DFT results

formula	symmetry	theory	volume [Å³ per atom]	measured
AgCdGaTe3	No. 122	DFT-r2SCAN	32	-
CaFe2O4-type calcium gallate	-	DFT-r2SCAN	10	CaGa2O4 (P21/c): volume 13.29 Å³/atom (diffraction)
Y2TeSe2	No. 71	rev-vdW-DF2	31	-
CuAlSiSe4	I-4	r2SCAN+rVV10	23	-
Sc4CoNi2	No. 139	DFT-r2SCAN	17	-
MnPd2Ag	No. 139	DFT-r2SCAN	16	-
Pr2Pd3Ge5	No. 72	DFT-r2SCAN	19	-
HfZr4O	No. 15	DFT-r2SCAN	20	-